Calculated properties

## Hf₄CdC₂As (P6̄m2)
r2SCAN results
volume: 16.7 Å³/atom

## ordered Cs₀.₅K₀.₅NaTe (I4̄m2)
MACE-MPA-0 (machine-learned potential) results
volume: 38.2 Å³/atom

## La₄RhAg₃ (Pmm2)
r2SCAN results
volume: 27.6 Å³/atom

## Cd₂Si (Fm3̄m)
LAK results
volume: 23.4 Å³/atom

## Pt8Cu (I4/mmm)
MACE-MPA-0 (machine-learned potential) results
volume: 15.3 Å³/atom

## ordered LaPd₂Ga₀.₅Al₁.₅ (P4̄m2), -3.6% axial strain in the [001] direction
PET-OMAD-S (machine-learned potential) results
volume: 19.2 Å³/atom

## ScFeAl₂ (Cmcm), ↑↓↑↓ spin stacking of (100) planes
PBEsol results
volume: 15.6 Å³/atom

## manganese tetraboride (MnB₄) (Pnnm), -0.75% axial strain in the [001] direction
PBEsol results
volume: 7.1 Å³/atom
observed: unstrained MnB4 (C2/m): volume = 7.33 Å³/atom (diffraction)

## Hf₂NbAl (Cmcm), -3% axial strain in the [001] direction
MACE-MPA-0 (machine-learned potential) results
volume: 18.9 Å³/atom

## BaTl2Se2O8 (R-3m)
r2SCAN+rVV10 results
volume: 16.5 Å³/atom

## NiCu₅ (Cmmm)
HSE06 results
volume: 11.7 Å³/atom

## ordered CdAl₀.₅In₁.₅S₄ (R3̄m)
HSE06 results
volume: 22.2 Å³/atom

## VWMoMn (P42/mmc)
r2SCAN results
volume: 13.9 Å³/atom

## CuCoSnSe₄ (Imma)
BEEF-vdW results
volume: 22.0 Å³/atom

## GeSi₁₃ (Cm), at 1.5 GPa
PBEsol results
volume: 19.9 Å³/atom

## calcium iridate (CaIrO₃) (P6₃22), +1.5% equibiaxial strain in (0001)
r2SCAN results
volume: 13.8 Å³/atom
observed: unstrained CaIrO3 (Cmcm): volume = 11.29 Å³/atom (2 K, diffraction)